In2Ca in P63/mmc, +2.4% isotropic strain within the (0001) plane / r²SCAN / a 5.021 Å / cell length c 7.725 Å / volumetric mass density 5.312 g cm⁻³ / mean distance to the closest neighbouring atom 3.093 Å / minimum distance from Ca to its nearest neighbors 3.288 Å / longest Ca bond length in the first coordination shell 3.862 Å; vs expt.: unstrained In2Ca (In2Ca type, P63/mmc): a = 4.9, c = 7.75 Å
CuPt5Mn6 in Pmmm / GGA-PBE / longest Pt bond length in the first coordination shell 3.017 Å
Co3Pt3Fe2 in P-4m2 / GGA-PBE / net spin moment 1.50 Bohr magnetons per atom
SiAl2 in P-3m1 / SCAN / density of states N(E) averaged over approximately E_F ± 0.2 eV 0.382 states/eV per atom / average Fermi velocity 13.72 10⁵ m/s
MoSiC2 in P-4m2 / MACE-MPA-0 (machine-learned potential) / lowest ω_opt(Γ) (< 0 if imaginary) 206.1 1/cm
NiMgO2 in R-3m, -1.2% isotropic strain within the (0001) plane / rigid-ion Morse (force field) / E_strain 3.173 meV per atom / mean biaxial stress (tension positive) -4.619 GPa
Al4NPAs2 in Cm / GGA-PBE (remark: doubtful: the result may have an error that comes from the set-up or the analysis) / d_avg (Al site to first-shell neighbours) 2.268 Å
ordered Ta0.2Nb0.8N in C2/m / MACE-MPA-0 (machine-learned potential) / cell volume per atom 11.1 Å^3/atom
Sc5In2N7 in I4/mmm / r²SCAN / effective mass of electrons 0.29 mₑ
LaB6 in Pm-3m, cell parameters taken from EuB6 / revPBE / density of states N(E) averaged over approximately E_F ± 0.2 eV 0.130 states/eV per atom
Mg4TeSe3 in R3m / GGA-PBE / single-crystal elastic constant C13 26.94 GPa / single-crystal elastic constant C33 71.15 GPa / single-crystal elastic constant C44 12.75 GPa / VRH Poisson's ratio 0.338 / aggregate compressional wave velocity V_P 4.290 km/s / shear sound speed (polycrystalline) 2.123 km/s
AlScO3 in R32 / GGA-PBE (remark: doubtful) / m_h* (harmonic average over directions) 1.786 mₑ
Au2O in Pn-3m / GGA-PBEsol (remark: doubtful: the gap is so narrow that the bands may be crossed or inverted) / theoretical band gap E_g 0.03 eV
ordered Ge0.9Si0.1 in R3m / GGA-PBEsol / cell volume per atom 22.5 Å^3/atom
TiW3 in R-3m, cell parameters taken from W3Mo / LDA (VWN) / theoretical band gap E_g 0.00 eV
γ′-Co3Ta, at a pressure of 3 GPa / PET-MAD-S 1.6 (machine-learned potential) / cell volume per atom 11.5 Å^3/atom; vs expt.: Co3Ta (Pm-3m) at ambient pressure: volume 12.36 Å³/atom (diffraction)
AuInBr4 in R-3m / PBE+D3(BJ) / volumetric mass density 6.269 g cm⁻³ / mean distance to the closest neighbouring atom 2.828 Å / a 4.078 Å / cell length c 69.67 Å / average nearest-neighbor distance at the 3-coordinate Br site 2.830 Å
PbGeO4 in I41md, on the lattice of PbSiO4 / GGA-PBE / theoretical smallest direct gap 0.220 eV
AlGaB4N6 in Pm, -3% biaxial strain in the (001) plane / GGA-PBEsol / cell volume per atom 7.1 Å^3/atom
Pd2ZnMn in Pmmm / PET-OMat-S (machine-learned potential) / Voigt–Reuss–Hill shear modulus 44.98 GPa / VRH Young's modulus 121.3 GPa / VRH Poisson's ratio 0.348 / aggregate compressional wave velocity V_P 4.541 km/s / shear sound speed (polycrystalline) 2.192 km/s / Debye temperature Θ_D from the average sound velocity 298.9 K
TaNbB2 in R-3m, on the lattice of TaNbC2 / GGA-PBE / in-plane ρ_0 × λ (⊥ c) 17.57 10⁻¹⁶ Ω m² / ρ_0λ along c 17.75 10⁻¹⁶ Ω m²
ordered In0.2Ga0.8P0.6As0.4 in R3m, [0001] axis strained uniaxially by +1% / PET-OMAD-S (machine-learned potential) / E_strain 0.885 meV per atom / σ (uniaxial, tension positive) 1.250 GPa
LaAs3O9 in C2221 / SevenNet-l3i5 (machine-learned potential) (remark: without LO-TO splitting) / highest Γ-point phonon frequency 926 1/cm
ordered Mg0.75Zn0.25O in R-3m, [11-20] axis strained uniaxially by -1% / rigid-ion Morse (force field) / lowest ω_opt(Γ) (< 0 if imaginary) 130.4 1/cm